Simulation summary

ordered In0.5Ga0.5Al4As2Bi3 (Pm) (lattice fixed to that of InGaAl8As4Sb6) was studied in OFR2, where its reflectance at 589 nm equals 40.53 %, its n(589 nm) equals 4.248, its Im(ñ) at 589 nm equals 1.016, its n(193 nm) equals 0.913 and its Im(ñ) at 193 nm equals 2.277.
Within DFT-PBEsol, intermetallic Zn5Cu (P4/mmm) (lattice fixed to that of Ag5Cu) is found to have an electronic density of states near the Fermi level (within about 0.2 eV) of 0.358 states/eV per atom, a stiffness matrix element C11 of 11.42 GPa, a stiffness matrix element C12 of 64.90 GPa, a stiffness matrix element C13 of 34.21 GPa, a stiffness matrix element C33 of 34.76 GPa and a stiffness matrix element C44 of -58.25 GPa.
tetragonal CaTiO3 (I4/mcm) (+0.8% uniaxial strain along [100]) was studied in DFT (LDA) (remark: doubtful), where its average electron effective mass equals 0.74 mₑ.
In2NP (P3m1) was studied in SevenNet-l3i5 (machine-learned potential), where its formation enthalpy equals 0.1 eV per atom.
Within DFT-r2SCAN, Ca2LaTaO6 (P21/c) is found to have a formation enthalpy of -3.4 eV per atom.
Within HSE12s, omega-phase Ti (+1% [0001] uniaxial strain) is found to have a V/N of 17 Å^3/atom. In the lab, unstrained Ti (P63/mmc) shows a volume of 17.66 Å³/atom (diffraction).
C10H6S2 (P-1) was studied in r²SCAN+D3(BJ)-ATM (remark: doubtful), where its harmonic average of the effective mass of holes over crystal directions equals 2.920 mₑ.
SnGe5Te6 (P2/m) was studied in DFT-PBEsol, where its formation enthalpy equals -0.1 eV per atom.
Within MACE-MPA-0 (machine-learned potential), intermetallic Rh3Ni5 (I-4m2) is found to have a Hill shear modulus of 97.18 GPa, an E_VRH of 253.8 GPa, a stiffness matrix element C11 of 295.6 GPa, a stiffness matrix element C12 of 178.0 GPa, a stiffness matrix element C13 of 174.1 GPa and a stiffness matrix element C33 of 313.8 GPa.
Au2PRbSe4 (I222) (biaxial ε∥ = +0.75%, (001) plane) was studied in DFT-HSE06, where its lattice constant a equals 6.485 angstrom, its b-axis length equals 8.590 angstrom, its length of lattice vector c equals 8.964 angstrom, its crystal density equals 5.495 g/cm³, its average nearest-neighbor distance ⟨dNN⟩ equals 2.464 angstrom and its shortest Se–X distance (X in the first shell) equals 2.235 angstrom.
MgAg2SnSe4 (I-42m) was studied in DFT-PBEsol, where its calculated band gap equals 0.0 eV.
Within vdW-DF-cx, intermetallic Pd5Au (P4/mmm) is found to have a calculated band gap of 0.0 eV.
Within DFT-HSE06, ordered Mg0.5Cd0.25Hg0.25Te (I-4) (under biaxial strain of +3% in the (001) plane, other dimensions fixed) is found to have an average electron effective mass of 0.13 mₑ.
Zr3TiV2Ge4 (Amm2) was studied in PET-MAD-S 1.6 (machine-learned potential), where its bulk modulus K equals 129 GPa.
Within B3LYP, Ruddlesden-Popper Sr2SnO4 (I4/mmm) (at 3 GPa) is found to have a threshold energy for strong absorption (10 per micrometer) of 6.300 eV, a reflectance at 589 nm of 8.617 %, a n(589 nm) of 1.831, an Im(ñ) at 589 nm of 0.000, a n(193 nm) of 2.236 and an Im(ñ) at 193 nm of 0.178.
Within DFT (LDA), intermetallic CuAg3 (Pm-3m) is found to have a lowest ω_opt(Γ) (< 0 if imaginary) of 119.3 cm⁻¹.
Within PET-OMat-S (machine-learned potential), AlIn2N2Sb (P-3m1) is found to have a formation enthalpy of -0.1 eV per atom.
intermetallic LiTiRhPb (F-43m) was studied in LDA (VWN) (remark: doubtful), where its harmonic average of the effective mass of holes over crystal directions equals 0.971 mₑ.
La2ScAlO6 (lanthanum scandium aluminum oxide) (C2/m) was studied in evGW0@r²SCAN, where its calculated direct gap Eg,dir equals 5.983 eV.
Within rev-vdW-DF2, Lu3ScGe4 (lutetium scandium germanide) (Cm) (biaxial ε∥ = +2%, (010) plane) is found to have an electronic density of states near the Fermi level (within about 0.2 eV) of 0.455 states/eV per atom.
intermetallic Mn4Fe2PtNi3 (P4mm) was studied in MACE-MPA-0 (machine-learned potential), where its lowest ω_opt(Γ) (< 0 if imaginary) equals 73.36 cm⁻¹.
intermetallic LuGaSn2 (P4/nmm) was studied in PET-OMAD-S (machine-learned potential), where its V/N equals 22 Å^3/atom.
intermetallic Fe3CoPtNi7 (Pmm2) was studied in DFT-PBEsol, where its electronic density of states near the Fermi level (within about 0.4 eV) equals 0.844 states/eV per atom, its spin polarization near the Fermi level equals -54.47 % and its highest spin moment of any atom equals 2.908 μ_B.
Within PET-MAD-S 1.6 (machine-learned potential), intermetallic BaPb3 (R-3m) (+2.25% [0001] uniaxial strain) is found to have an E(ε) − E(0) of 2.376 meV/atom and a uniaxial stress (tension positive) of 0.983 GPa.
Within DFT-r2SCAN, intermetallic La3Ru2Ga3 (C2/m) is found to have a crystal density of 7.324 g/cm³, an average nearest-neighbor distance ⟨dNN⟩ of 2.748 angstrom, a lattice constant a of 16.17 angstrom, a b-axis length of 4.592 angstrom, a length of lattice vector c of 5.107 angstrom and a ∠(a, c) of the conventional cell of 98.05 deg.
RhAu3Cu4 (I4/mmm) was studied in DFT-r2SCAN, where its stiffness matrix element C33 equals 178.0 GPa, its stiffness matrix element C44 equals 86.17 GPa, its Voigt-Reuss-Hill Poisson ratio ν_VRH equals 0.376, its longitudinal sound velocity vl (polycrystalline) equals 4.057 km s⁻¹, its isotropic aggregate VS equals 1.811 km s⁻¹ and its Debye temperature derived from elastic moduli equals 252.2 K.
intermetallic Ta2Pt (I4/mmm) was studied in PET-OMat-S (machine-learned potential) (remark: without LO-TO splitting), where its highest optical phonon frequency at Γ equals 171 cm⁻¹.
Within rVV10, STaTe3Zr (P3m1) is found to have a V/N of 27 Å^3/atom.
monoclinic MgO4W (-1.5% [010] uniaxial strain) was studied in TM, where its V/N equals 11 Å^3/atom. As measured, unstrained MgO4W (P2/c) has a volume of 11.00 Å³/atom (diffraction).
Within DFT-HSE06, intermetallic Lu3PtAu2 (P4/mmm) (remark: without LO-TO splitting) is found to have a highest optical phonon frequency at Γ of 133 cm⁻¹.
intermetallic CuAg2Sn4 (C2/m) was studied in r²SCAN+rVV10, where its V/N equals 22 Å^3/atom.
NiPtO4 (nickel platinum oxide) (P-3m1) (-3% strain along [0001], no Poisson relaxation) was studied in TM (remark: doubtful: the gap is so narrow that the bands may be inverted), where its harmonic average of the effective mass of holes over crystal directions equals 2.254 mₑ.